Simulation summary

- RuCoNiSi6 (P3m1): DFT (PBEsol) average volume per atom 13.5 Å^3/atom
- Be3ZnO4 (Pm, #6): DFT (LDA) average volume per atom 7.8 Å^3/atom
- HfWTi2Si4 (Pm, #6): PET-OMat-S (machine-learned potential) average volume per atom 15.2 Å^3/atom
- fluorite-type SiO2: MACE-MPA-0+D3(BJ) (machine-learned potential) average volume per atom 7.8 Å^3/atom; vs experimental value: SiO2 (P3221): volume 12.56 Å³/atom (diffraction)
- La3Ti2N3O4 (I-4m2, #119): DFT (r2SCAN) average volume per atom 13.3 Å^3/atom
- Pt3Zn5 (Pmm2, #25): DFT (PBE) average volume per atom 14.8 Å^3/atom
- Bi2CoAlO6 (P4/mmm, #123): DFT (PBE) average volume per atom 11.0 Å^3/atom
- WTi3Si2Ge2 (Pmm2, #25): DFT (PBEsol) average volume per atom 15.0 Å^3/atom
- Sr2TaSnO6 (P4/mmm): MACE-MPA-0 (machine-learned potential) average volume per atom 13.9 Å^3/atom
- Cu6InBi (Pmm2, #25), (001) in-plane biaxial strain of +1.2%: PET-OMat-S (machine-learned potential) average volume per atom 15.4 Å^3/atom
- RuCo2Pd2Si10 (I4mm, #107), under an applied pressure of 12 GPa: MACE-MPA-0 (machine-learned potential) average volume per atom 13.8 Å^3/atom
- AuAgCd2 (Pmm2): DFT (PBEsol) average volume per atom 18.2 Å^3/atom; vs experimental value: AuAgCd2 (Fm-3m): volume 18.35 Å³/atom (diffraction)